Calculated properties

GGA-PBEsol run on MnGa4 (Im-3m) finished: N(E) within ~0.4 eV of E_F = 0.413 states/eV per atom, largest on-site spin moment = 1.043 μ_B; vs measured: ordered moment = 0.8 μB (for Mn, at 1.5 K, by neutron powder diffraction, on a polycrystal)